Li4HF3 (Pm-3m) was studied in HSE06, where its calculated minimum direct band gap equals 8.627 eV.

NaAlSiS4 (I-4, #82) was studied in DSH, where its calculated minimum direct band gap equals 6.068 eV.

Within HSE06, NaCa2AlSe4 (I-42m, #121) is found to have a calculated minimum direct band gap of 3.478 eV.

TiSi2O6 (C2, #5) (ε_[010] = +3.6%, uniaxial) was studied in rSCAN, where its calculated minimum direct band gap equals 4.977 eV.

Within MS2, Cu2HgTiS4 (I-42m, #121) (ε_[100] = +1.5%, uniaxial) is found to have a calculated minimum direct band gap of 0.611 eV.

Within PBE0, Ag2PbSiO4 (I-4, #82) (at 8 GPa) is found to have a calculated minimum direct band gap of 3.330 eV.

Within HSE06, Cs2PbTe2 (Ibam) (+2.4% biaxial strain in the (001) plane) is found to have a calculated minimum direct band gap of 2.088 eV, a strain-induced change in total energy of 4.791 meV atom⁻¹ and a half-trace of the in-plane stress tensor (compression negative) of 0.527 GPa.

Within LDA, bismuth selenide iodide (P21/m, #11) is found to have a calculated minimum direct band gap of 1.225 eV. As measured, BiSeI (Pnma) has a smallest direct gap of 1.39 eV (film, room-temperature photoluminescence peak).

Within B3PW91, 4H-zinc(II) sulfide (ε = -3% along [1-100], all other strain components zero) is found to have a calculated minimum direct band gap of 3.611 eV. In the lab, unstrained ZnS (4H, P63mc) shows a band gap of 3.85 eV.

Ba2ScNbO6 (Amm2) (-4.5% biaxial strain in the (010) plane, other dimensions held) was studied in HSE06, where its calculated minimum direct band gap equals 2.054 eV.

Within rev-vdW-DF2, SnGeO2 (Pc, #7) ((010) in-plane biaxial strain of +0.5%) is found to have a calculated minimum direct band gap of 2.133 eV.

Within LDA, strontium monoaluminate (P21, #4) is found to have a calculated minimum direct band gap of 4.215 eV. Experimentally, it has an optical gap of 6.5 eV (onset of fundamental absorption in VUV spectra).

C10H11NTe (P-1, #2) (at 4 GPa) was studied in HSE06+D3(BJ), where its calculated minimum direct band gap equals 3.436 eV.

Within LC-ωPBE+SOC, Pb4CdSe2Te3 (I4mm, #107) is found to have a calculated minimum direct band gap of 2.840 eV.

Cu2GeSn3O6 (Cm, #8) was studied in PBEsol+U, where its calculated minimum direct band gap equals 0.598 eV.

MgGa2SnN4 (Pmm2, #25) (ε_[010] = -1.2%, uniaxial) was studied in PBEsol, where its calculated minimum direct band gap equals 0.488 eV.

Within HSE06@PBE, InGaN2 (R3m, #160) (shear strain of +3.6% between the [11-20] and [1-100] directions) is found to have a calculated minimum direct band gap of 1.060 eV. Experiment gives In0.5Ga0.5N (alloy, wurtzite, P63mc) a band gap of 1.75 eV (film, 295 K, optical absorption).

InGaAl4Se6 (Cm) was studied in HSE06+D3, where its calculated minimum direct band gap equals 2.515 eV.

Ag3AuCd2O8 (P-1, #2) was studied in r²SCAN, where its calculated minimum direct band gap equals 1.080 eV.

Within r2SCAN+SOC, NiAs-type baria is found to have a calculated minimum direct band gap of 2.892 eV. In experiments on BaO (NaCl type, Fm-3m), the smallest direct gap is 3.98 eV (single crystal, 2 K, direct gap at X point).

Within r2SCAN0, Ga4AlBAs6 (P3m1, #156) is found to have a calculated minimum direct band gap of 1.529 eV.

TiPt2S3Se3 (R3, #146) (lattice parameters set to TiSn2S3Se3 values) was studied in TASK, where its calculated minimum direct band gap equals 1.362 eV.

Within HSE06, lithium metatantalate (Pnma, #62) is found to have a calculated minimum direct band gap of 4.158 eV. In the lab, LiTaO3 (R3c) shows a smallest direct gap of 4.9 eV (298 K).

Zn4SSePo2 (I-42m, #121) (ε_[110] = +1%, uniaxial) was studied in r²SCAN, where its calculated minimum direct band gap equals 0.531 eV.